First-principles data

β-Si$_{3}$N$_{4}$ was studied in PBE+D4 (remark: doubtful: it includes the strain energy of another functional's geometry), where its ΔE$_{f}$ equals -1.21 eV/atom. As measured, it has a formation enthalpy of -828 kJ/mol (powder, 298.15 K, fluorine combustion calorimetry).

Within DFT-PBE, tetragonal BaAu$_{2}$PAs (No. 107) (remark: doubtful: it includes the strain energy of another functional's geometry) is found to have a ΔE$_{f}$ of -0.49 eV/atom.

Within DFT-PBE, cubic erbium nickel silicide (Er$_{3}$Ni$_{6}$Si$_{2}$) (No. 229) is found to have a ΔE$_{f}$ of -0.68 eV/atom.

orthorhombic CuBiTeCl$_{2}$ (No. 63) was studied in MS2 (remark: doubtful: it includes the strain energy of another functional's geometry), where its ΔE$_{f}$ equals -0.44 eV/atom.

rhombohedral yttrium gallium oxide (YGaO$_{3}$) (No. 148) (ordering with R$\bar{3}$ symmetry, 43% of pairs unlike) was studied in MACE-MPA-0 (machine-learned potential), where its ΔE$_{f}$ equals -2.68 eV/atom.

orthorhombic barium lead zirconium oxide (BaPbZr$_{2}$O$_{6}$) (No. 25) was studied in DFT-PBEsol, where its ΔE$_{f}$ equals -2.99 eV/atom.

Within DFT-r2SCAN, tetragonal indium gallium arsenide (InGa$_{2}$As$_{3}$) (No. 119) (remark: doubtful: it includes the strain energy of another functional's geometry) is found to have a ΔE$_{f}$ of -0.42 eV/atom.

tetragonal potassium scandium zirconium oxide (KScZr$_{2}$O$_{6}$) (No. 121) was studied in SevenNet-0 (machine-learned potential), where its ΔE$_{f}$ equals -3.03 eV/atom.

Eu3Co11C4 (P6/mmm) was studied in PBE+U, where its ΔE$_{f}$ equals 0.08 eV/atom.

Within rev-vdW-DF2, orthorhombic Sn$_{2}$SbTaO$_{6}$ (No. 25) is found to have a ΔE$_{f}$ of -1.81 eV/atom.

Within SevenNet-0 (machine-learned potential), tetragonal potassium gold thallium iodide (K$_{2}$AuTlI$_{6}$) (No. 123) is found to have a ΔE$_{f}$ of -0.82 eV/atom.

AlSi2O6 (C222) was studied in DFT-PBEsol, where its ΔE$_{f}$ equals -2.61 eV/atom.